When Ti2AgAl3 in Cmmm (+0.75% biaxial strain in the (010) plane) is calculated with PET-OMat-S (machine-learned potential), the volume is 16 Å³ per atom.
When RbKCa2Sb2 in P4mm is calculated with GW (G0W0@HSE06), the theoretical Eg^dir is 2.736 eV.
We ran r2SCAN meta-GGA on CrB-type ScSi in Cmcm (-3% uniaxial deformation along [010]) and found that its unit cell dimension a is 4.023 Å, its b is 9.597 Å, its c is 3.668 Å, its ρ is 3.425 g/cm³, its average nearest-neighbor distance ⟨dNN⟩ is 2.553 Å and its shortest center-to-vertex distance in the Sc coordination polyhedron is 2.695 Å. In the lab, ScSi (Cmcm) shows a = 3.988, b = 9.882, c = 3.659 Å (powder, experimental cell quoted from ICSD 42946, on the paper's own axes). In the lab, unstrained ScSi (CrB type, Cmcm) shows a density of 3.36 g/cm³.
When Mg2SnO4 in Pbam is calculated with r2SCAN meta-GGA (remark: without LO-TO splitting), the highest phonon wavenumber at q = 0 (without LO–TO splitting) is 707 cm-1.
When Y2ZnGe3 in P-6m2 is calculated with PET-OMAD-S (machine-learned potential), the incompressibility is 79 GPa.
When Y3Ni2Ag in P4/mmm is calculated with DFT (PBEsol), the theoretical band gap is 0.0 eV.
We ran HSE06 hybrid DFT on Ni2PdSn in P63/mmc and found that its volume is 14 Å³ per atom.
When CdHg3TeSSe2 in Amm2 is calculated with Stillinger-Weber (force field), the GH is 20.21 GPa, the aggregate Young's modulus Y (VRH) is 53.71 GPa, the Poisson's ratio (Voigt–Reuss–Hill average) is 0.329, the vL (polycrystal) is 3.252 km s⁻¹, the transverse acoustic velocity vT in polycrystalline form is 1.642 km s⁻¹ and the θD from the mean sound velocity is 179.3 K.
When Hg4CdSe4Te in Imm2 is calculated with HSEsol, the theoretical band gap is 0.0 eV.
We ran rMS-RPBEl on ordered MgS0.25Te0.75 in Cm and found that its volume is 32 Å³ per atom.
We ran Stillinger-Weber (force field) on ordered CdS0.8Se0.2 in Cm and found that its lowest q = 0 optical phonon frequency ν_opt (minus sign if imaginary) is 88.26 cm-1.
We ran r2SCAN meta-GGA on BeCd4S5 in I-4 (at 1 GPa) and found that its relative volume change is -1.437 %.
When L12 TiPd3 ((001)-plane biaxial strain: +2%, cell clamped out of plane) is calculated with SevenNet-l3i5 (machine-learned potential) (remark: without LO-TO splitting), the highest phonon wavenumber at q = 0 (without LO–TO splitting) is 200 cm-1.
We ran DFT-LDA on SrMgCu2Zn2 in P-3m1 and found that its volume is 18 Å³ per atom.
When Na2Ni2PdSe4 in C2/m is calculated with r²SCAN+rVV10, the ΔH_mix relative to Na2Pd3Se4 (Fmmm) and Na2Ni3Se4 (Fmmm) is -2.608 meV/atom.
We ran MACE-MPA-0 (machine-learned potential) on CaAgInSi2 in I-4m2 and found that its GH is 14.46 GPa, its aggregate Young's modulus Y (VRH) is 40.17 GPa, its elastic tensor component C11 is 88.85 GPa, its elastic tensor component C12 is 33.21 GPa, its elastic tensor component C13 is 48.05 GPa and its elastic tensor component C33 is 116.3 GPa.
We ran HSE12s+SOC on Hf3Si2 in P4/mbm ((001) biaxial strain, ε = -1%) and found that its theoretical band gap is 0.0 eV.
When HfZrO4 in I-4m2 (+1.5% biaxial strain in the (001) plane) is calculated with HSE06+BSE, the electron–hole binding energy of the lowest direct excitonic state is 0.570 eV, the excitation energy of the lowest-lying bright excitonic state is 5.217 eV and the BSE refractive index at 589 nm is 2.119.
When CaLu2AlO in P4/mmm is calculated with SevenNet-0 (machine-learned potential) (remark: without LO-TO splitting), the highest phonon wavenumber at q = 0 (without LO–TO splitting) is 304 cm-1.
When Hf3SnSe8 in P2 is calculated with HSE06 hybrid DFT (remark: doubtful), the theoretical band gap is 0.3 eV.
We ran DFT (PBEsol) on LaAlF6 in Fm-3m and found that its GH is 32.66 GPa, its aggregate Young's modulus Y (VRH) is 87.12 GPa, its elastic tensor component C11 is 216.9 GPa, its elastic tensor component C12 is 22.55 GPa and its elastic tensor component C44 is 12.38 GPa.
When ordered Ta0.5Nb0.5Mo3 in P4/mmm ((100)-plane biaxial strain: +2%, cell clamped out of plane) is calculated with r2SCAN meta-GGA, the lowest q = 0 optical phonon frequency ν_opt (minus sign if imaginary) is 118.6 cm-1.
We ran r2SCAN meta-GGA on PbTi2O5 in Pmmn (at 4.5 GPa) and found that its longest Ti bond length in the first coordination shell is 2.012 Å and its relative volume change is -14.36 %.
When MgTiAu4 in Cmmm is calculated with r2SCAN meta-GGA, the unit cell dimension a is 4.841 Å, the b is 8.676 Å, the c is 4.864 Å, the ρ is 13.98 g/cm³ and the average nearest-neighbor distance ⟨dNN⟩ is 2.789 Å.